CsGaF4 [I-4m2] was studied in LDA, where its polycrystalline shear modulus in the Voigt-Reuss-Hill approximation equals 11.61 GPa, its Hill-averaged Young's modulus equals 30.72 GPa, its elastic stiffness c11 equals 53.77 GPa, its elastic stiffness c12 equals 10.99 GPa and its elastic stiffness c13 equals 23.13 GPa.
Within PBE+D3(BJ), zinc-blende GaAs [F-43m] is found to have a polycrystalline shear modulus in the Voigt-Reuss-Hill approximation of 42.04 GPa, a Hill-averaged Young's modulus of 104.5 GPa, an energy relative to wurtzite of -13.38 meV per atom, a Poisson's ratio (Voigt–Reuss–Hill average) of 0.243 and a calculated Vickers hardness (empirical relation) of 6.348 GPa. Experimentally, it has a shear modulus of 46.6 GPa, a Young's modulus of 119 GPa (single crystal), a Poisson's ratio of 0.24 and a Knoop hardness of 7.35 GPa (Knoop microindentation).
Within PET-OMAD-S (machine-learned potential), Ta6AlSb [Pm-3] is found to have a polycrystalline shear modulus in the Voigt-Reuss-Hill approximation of 80.05 GPa, a Hill-averaged Young's modulus of 209.0 GPa, an elastic stiffness c11 of 333.2 GPa, an elastic stiffness c12 of 102.2 GPa, an elastic stiffness c44 of 62.41 GPa and a Poisson's ratio (Voigt–Reuss–Hill average) of 0.306.
YSc6InN8 [C2/m] was studied in SevenNet-0 (machine-learned potential), where its polycrystalline shear modulus in the Voigt-Reuss-Hill approximation equals 100.8 GPa and its Hill-averaged Young's modulus equals 257.7 GPa.
Mg4Al6O12S [I-43m] (at the lattice parameters of Cd4Al6O12S) was studied in SevenNet-l3i5+D3(BJ) (machine-learned potential), where its polycrystalline shear modulus in the Voigt-Reuss-Hill approximation equals 43.93 GPa, its Hill-averaged Young's modulus equals 108.7 GPa, its elastic stiffness c11 equals 114.9 GPa, its elastic stiffness c12 equals 46.04 GPa, its elastic stiffness c44 equals 51.70 GPa and its Poisson's ratio (Voigt–Reuss–Hill average) equals 0.237.
Within PET-MAD-S 1.6 (machine-learned potential), Cd4Hg3SeTe6 [R3m] is found to have a polycrystalline shear modulus in the Voigt-Reuss-Hill approximation of 11.38 GPa, a Hill-averaged Young's modulus of 31.14 GPa, an elastic stiffness c11 of 58.82 GPa, an elastic stiffness c12 of 31.61 GPa, an elastic stiffness c13 of 27.08 GPa and an elastic stiffness c33 of 64.85 GPa.
Within PET-OMat-S (machine-learned potential), SbFeNi2O6 [R3] is found to have a polycrystalline shear modulus in the Voigt-Reuss-Hill approximation of 78.34 GPa, a Hill-averaged Young's modulus of 202.6 GPa, an elastic stiffness c11 of 293.4 GPa, an elastic stiffness c12 of 130.3 GPa, an elastic stiffness c13 of 101.8 GPa and an elastic stiffness c33 of 231.9 GPa.
Within PET-OMat-S (machine-learned potential), Pb3Si3CGe5 [P3m1] is found to have a polycrystalline shear modulus in the Voigt-Reuss-Hill approximation of 26.59 GPa, a Hill-averaged Young's modulus of 68.16 GPa, an elastic stiffness c11 of 86.22 GPa, an elastic stiffness c12 of 29.25 GPa, an elastic stiffness c13 of 35.83 GPa and an elastic stiffness c33 of 95.93 GPa.
Within GGA-PBEsol, Rb4SnS4 [P-43m] (at the lattice parameters of Cs4SnS4) is found to have a polycrystalline shear modulus in the Voigt-Reuss-Hill approximation of 2.36 GPa, a Hill-averaged Young's modulus of 6.26 GPa, an elastic stiffness c11 of 10.41 GPa, an elastic stiffness c12 of 3.64 GPa and an elastic stiffness c44 of 1.85 GPa.
Within rev-vdW-DF2, 3R-WS2 is found to have a polycrystalline shear modulus in the Voigt-Reuss-Hill approximation of 42.36 GPa, a Hill-averaged Young's modulus of 102.7 GPa, an elastic stiffness c11 of 244.4 GPa, an elastic stiffness c12 of 54.79 GPa and an elastic stiffness c13 of 13.98 GPa. Experimentally, WS2 (P63/mmc) has a Young's modulus of 302.4 GPa (monolayer).
Within Tersoff (force field), Ge7Si3 [R3m] is found to have a polycrystalline shear modulus in the Voigt-Reuss-Hill approximation of 56.98 GPa and a Hill-averaged Young's modulus of 138.8 GPa.
Within PET-OMat-S (machine-learned potential), SnP [Fm-3m] (at the lattice parameters of SnAs) is found to have a polycrystalline shear modulus in the Voigt-Reuss-Hill approximation of 30.97 GPa, a Hill-averaged Young's modulus of 73.90 GPa, an elastic stiffness c11 of 96.42 GPa, an elastic stiffness c12 of 11.99 GPa and an elastic stiffness c44 of 25.13 GPa.
ZrGeN2 [P4/mmm] was studied in MACE-MPA-0 (machine-learned potential), where its polycrystalline shear modulus in the Voigt-Reuss-Hill approximation equals 48.85 GPa, its Hill-averaged Young's modulus equals 132.3 GPa, its elastic stiffness c11 equals 302.8 GPa, its elastic stiffness c12 equals 95.86 GPa, its elastic stiffness c13 equals 86.15 GPa and its elastic stiffness c33 equals 232.6 GPa.
Li3NbS4 [P-43m] was studied in GGA-PBE, where its polycrystalline shear modulus in the Voigt-Reuss-Hill approximation equals 7.26 GPa, its Hill-averaged Young's modulus equals 18.26 GPa, its elastic stiffness c11 equals 33.81 GPa, its elastic stiffness c12 equals 1.97 GPa and its elastic stiffness c44 equals 4.02 GPa.
TiRuO4 [P-42_1m] was studied in SevenNet-0 (machine-learned potential), where its polycrystalline shear modulus in the Voigt-Reuss-Hill approximation equals 68.44 GPa, its Hill-averaged Young's modulus equals 186.3 GPa, its elastic stiffness c11 equals 258.1 GPa, its elastic stiffness c12 equals 203.9 GPa, its elastic stiffness c13 equals 191.3 GPa and its elastic stiffness c33 equals 331.9 GPa.
Within PET-OMat-S (machine-learned potential), TaVIr2 [P4/mmm] is found to have a polycrystalline shear modulus in the Voigt-Reuss-Hill approximation of 120.3 GPa, a Hill-averaged Young's modulus of 312.9 GPa, an elastic stiffness c11 of 455.5 GPa, an elastic stiffness c12 of 139.9 GPa, an elastic stiffness c13 of 184.4 GPa and an elastic stiffness c33 of 424.2 GPa.
Within EAM (force field), Ni5Pd [P-3m1] is found to have a polycrystalline shear modulus in the Voigt-Reuss-Hill approximation of 62.06 GPa, a Hill-averaged Young's modulus of 163.5 GPa, an elastic stiffness c11 of 269.7 GPa, an elastic stiffness c12 of 133.7 GPa, an elastic stiffness c13 of 81.63 GPa and an elastic stiffness c33 of 227.6 GPa.
In2Ga3N5 [R3m] was studied in PET-OMat-S (machine-learned potential), where its polycrystalline shear modulus in the Voigt-Reuss-Hill approximation equals 76.60 GPa, its Hill-averaged Young's modulus equals 194.4 GPa, its elastic stiffness c11 equals 254.8 GPa, its elastic stiffness c12 equals 82.24 GPa, its elastic stiffness c13 equals 69.50 GPa and its elastic stiffness c33 equals 312.2 GPa.
Within MACE-MPA-0 (machine-learned potential), Ge7Se6Te [C2/m] is found to have a polycrystalline shear modulus in the Voigt-Reuss-Hill approximation of 32.40 GPa, a Hill-averaged Young's modulus of 82.53 GPa, a Poisson's ratio (Voigt–Reuss–Hill average) of 0.274, a vL (polycrystal) of 4.286 km/s, a shear sound speed (polycrystalline) of 2.393 km/s and a θD from elastic constants of 277.8 K.
Within Stillinger-Weber (force field), Cd2SeTe [R3m] is found to have a polycrystalline shear modulus in the Voigt-Reuss-Hill approximation of 24.29 GPa, a Hill-averaged Young's modulus of 62.25 GPa, an elastic stiffness c11 of 81.58 GPa, an elastic stiffness c12 of 31.40 GPa, an elastic stiffness c13 of 28.66 GPa and an elastic stiffness c33 of 86.05 GPa.
Within SevenNet-0 (machine-learned potential), MgH4As2O8 [P-1] is found to have a polycrystalline shear modulus in the Voigt-Reuss-Hill approximation of 12.98 GPa, a Hill-averaged Young's modulus of 32.95 GPa, a Poisson's ratio (Voigt–Reuss–Hill average) of 0.269, a vL (polycrystal) of 3.902 km/s, a shear sound speed (polycrystalline) of 2.193 km/s and a θD from elastic constants of 312.5 K.
Within GGA-PBE, gamma-Si3N4 [Fd-3m] is found to have a polycrystalline shear modulus in the Voigt-Reuss-Hill approximation of 248.6 GPa, a Hill-averaged Young's modulus of 581.6 GPa and a total-energy difference E − E_P63/m of 147.2 meV per atom. When it is measured, the shear modulus is 247.5 GPa (cubic spinel (gamma), ceramic, Brillouin scattering) and the Young's modulus is 583.8 GPa (cubic spinel (gamma), ceramic, Brillouin scattering).
Ga3PAs2 [P3m1] was studied in GFN1-xTB (tight binding), where its polycrystalline shear modulus in the Voigt-Reuss-Hill approximation equals 31.93 GPa, its Hill-averaged Young's modulus equals 81.52 GPa, its elastic stiffness c11 equals 108.8 GPa, its elastic stiffness c12 equals 40.62 GPa, its elastic stiffness c13 equals 33.37 GPa and its elastic stiffness c33 equals 114.9 GPa.
YRu3GaBi [P-6m2] was studied in SevenNet-l3i5 (machine-learned potential), where its polycrystalline shear modulus in the Voigt-Reuss-Hill approximation equals 33.89 GPa, its Hill-averaged Young's modulus equals 94.00 GPa, its elastic stiffness c11 equals 162.4 GPa, its elastic stiffness c12 equals 117.9 GPa, its elastic stiffness c13 equals 115.4 GPa and its elastic stiffness c33 equals 240.2 GPa.
Mg3ZnO4 [Pm-3m] was studied in GGA-PBE, where its polycrystalline shear modulus in the Voigt-Reuss-Hill approximation equals 114.7 GPa, its Hill-averaged Young's modulus equals 278.5 GPa and its total-energy difference E − E_C2/m equals -0.68 meV per atom.
Within SevenNet-0 (machine-learned potential), BaMnIrAs2 [I-4m2] is found to have a polycrystalline shear modulus in the Voigt-Reuss-Hill approximation of 20.92 GPa, a Hill-averaged Young's modulus of 55.68 GPa, an elastic stiffness c11 of 100.1 GPa, an elastic stiffness c12 of 43.24 GPa, an elastic stiffness c13 of 38.20 GPa and an elastic stiffness c33 of 65.74 GPa.
Al2TeSe [R3m] was studied in MACE-MPA-0+D3(BJ) (machine-learned potential), where its polycrystalline shear modulus in the Voigt-Reuss-Hill approximation equals 16.21 GPa, its Hill-averaged Young's modulus equals 41.11 GPa, its elastic stiffness c11 equals 69.09 GPa, its elastic stiffness c12 equals 23.24 GPa, its elastic stiffness c13 equals 15.90 GPa and its elastic stiffness c33 equals 35.07 GPa.
Within GGA-PBE, cubic CaF2 is found to have a polycrystalline shear modulus in the Voigt-Reuss-Hill approximation of 38.26 GPa, a Hill-averaged Young's modulus of 98.75 GPa, an elastic stiffness c11 of 153.9 GPa, an elastic stiffness c12 of 40.86 GPa and an elastic stiffness c44 of 29.32 GPa. Experiment gives it a shear modulus of 42.64 GPa (fluorite, single crystal, 293 K, Hill average from single-crystal constants, ultrasonic pulse), a Young's modulus of 110 GPa, a C11 of 165 GPa (fluorite, single crystal, 298 K), a C12 of 46.75 GPa and a C44 of 34.7 GPa (cubic, single crystal, 298 K).
Within MACE-MPA-0+D3(BJ) (machine-learned potential), ZrGeO4 [I-4m2] is found to have a polycrystalline shear modulus in the Voigt-Reuss-Hill approximation of 53.58 GPa, a Hill-averaged Young's modulus of 145.6 GPa, an elastic stiffness c11 of 268.5 GPa, an elastic stiffness c12 of 111.5 GPa, an elastic stiffness c13 of 135.1 GPa and an elastic stiffness c33 of 238.8 GPa.
Sn2TeS [P4/mmm] (at the lattice parameters of Pb2TeS) was studied in GGA-PBEsol, where its polycrystalline shear modulus in the Voigt-Reuss-Hill approximation equals 25.91 GPa, its Hill-averaged Young's modulus equals 62.96 GPa, its elastic stiffness c11 equals 71.77 GPa, its elastic stiffness c12 equals 34.98 GPa, its elastic stiffness c13 equals 4.11 GPa and its elastic stiffness c33 equals 101.5 GPa.
Within SevenNet-0 (machine-learned potential), Li2VAlO4 [P2/m] is found to have a polycrystalline shear modulus in the Voigt-Reuss-Hill approximation of 33.95 GPa and a Hill-averaged Young's modulus of 91.41 GPa.
Within rVV10, Bi5SbSe2Te7 [P3m1] is found to have a polycrystalline shear modulus in the Voigt-Reuss-Hill approximation of 20.04 GPa, a Hill-averaged Young's modulus of 50.58 GPa, an elastic stiffness c11 of 70.61 GPa, an elastic stiffness c12 of 20.52 GPa, an elastic stiffness c13 of 24.86 GPa and an elastic stiffness c33 of 43.88 GPa.